vdW-DF-cx run on monoclinic ordered K0.8Na0.2Cl (space group C2/m, no. 12) finished: electron effective mass = 0.45 electron masses
PET-OMat-S (machine-learned potential) run on monoclinic ordered In0.5Ga0.5P0.25As0.75 (space group Pm, no. 6), -3.6% (001) biaxial strain finished: volume = 24.6 Å³ per atom
MACE-MPA-0+D3(BJ) (machine-learned potential) run on monoclinic ZrSiO4 (space group P2, no. 3) finished: volume = 15.4 Å³ per atom; vs expt.: ZrSiO4 (I41/amd): volume 10.88 Å³/atom (diffraction)
PBE run on NbSnS4, free-standing 2D crystal finished: work function = 5.68 eV
PBEsol run on tetragonal AlHf2VO8 (space group I-4, no. 82), +2.4% (001) biaxial strain finished: calculated smallest direct gap = 1.666 eV
WC run on hexagonal WAs (space group P63mc, no. 186) finished: density of states within about 0.2 eV of the Fermi level = 0.995 states/eV per atom
PBEsol run on tetragonal ordered NaMnAs0.5Sb0.5 (space group P4mm, no. 99) (remark: not the ground state) finished: magnetic moment = 0.73 μB per atom
PW91 run on monoclinic ordered Ta0.25Nb0.75C (space group C2/m, no. 12), under 3 GPa finished: density of states within about 0.2 eV of the Fermi level = 0.362 states/eV per atom